Computed values

[HSE12s] SnGeSi (space group Imm2): average volume per atom = 25.5 Å³ per atom
[GGA-PBEsol] NaAlPb2O6 (space group R3): average volume per atom = 12.3 Å³ per atom
[GFN1-xTB (tight binding)] Mo3WSe12 (space group R-3): average volume per atom = 21.1 Å³ per atom
[BEEF-vdW] Na2ThBr6 (space group P-31m): average volume per atom = 36.4 Å³ per atom
[HSE06 hybrid DFT] Na3Ag2AuC6 (space group C2/m): average volume per atom = 18.9 Å³ per atom
[DFT-LDA] Ir2Pt (space group Immm): average volume per atom = 14.1 Å³ per atom
[HSE06 hybrid DFT] ZnSe (space group Fm-3m), +2% biaxial strain in the (001) plane: average volume per atom = 19.4 Å³ per atom; vs experiment: unstrained ZnSe (F-43m): volume = 22.55 Å³/atom (diffraction)
[PET-OMat-S (machine-learned potential)] ThCdNAs (space group R-3m): average volume per atom = 21.2 Å³ per atom
[r2SCAN meta-GGA] BaLa2SnO6 (space group R3), +1.5% uniaxial strain along [0001]: average volume per atom = 17.0 Å³ per atom
[PET-OMAD-S (machine-learned potential)] Ga2Te5 (space group I4/m), under uniaxial strain of -2.4% in the [001] direction: average volume per atom = 29.4 Å³ per atom
[SevenNet-0 (machine-learned potential)] Al4AsSe3 (space group I4/mmm): average volume per atom = 18.6 Å³ per atom
[rVV10] Sn3GeS2Se6 (space group P3m1): average volume per atom = 25.3 Å³ per atom
[PBEsol+D3(BJ)] Cs2LaBiS4 (space group P2/m): average volume per atom = 29.4 Å³ per atom
[r2SCAN+D3(BJ)] ZrS2 (space group P6_3mc): average volume per atom = 23.0 Å³ per atom
[PET-OMAD-S (machine-learned potential)] Mg3Cu2Pb (space group P4/mmm): average volume per atom = 18.5 Å³ per atom
[r2SCAN meta-GGA] AgZn2InSe4 (space group I-42m), -1.5% biaxial strain in the (001) plane: average volume per atom = 25.0 Å³ per atom
[PET-OMAD-S (machine-learned potential)] Y3Rh2Ag (space group P4/mmm), (001) biaxial strain, ε = +0.75%: average volume per atom = 20.7 Å³ per atom
[GGA-PBEsol] 4H-SiC, 5 GPa: average volume per atom = 10.1 Å³ per atom; vs experiment: SiC (R3m) at ambient pressure: volume = 10.33 Å³/atom (diffraction)
[PET-OMAD-S+D3(BJ) (machine-learned potential)] GeTiO4 (space group Cmmm): average volume per atom = 9.8 Å³ per atom
[revTPSS] CaZrB4 (space group P6/mmm): average volume per atom = 11.1 Å³ per atom
[GGA-PBEsol] NbNiCo4 (space group F-43m): average volume per atom = 11.5 Å³ per atom
[GGA-PBEsol] Si2GeSn (space group P3m1), 0.5 GPa: average volume per atom = 23.7 Å³ per atom
[DFT-LDA] B5N3P2 (space group Imm2): average volume per atom = 7.8 Å³ per atom
[SCAN+rVV10] TaRuSb (space group F-43m): average volume per atom = 19.0 Å³ per atom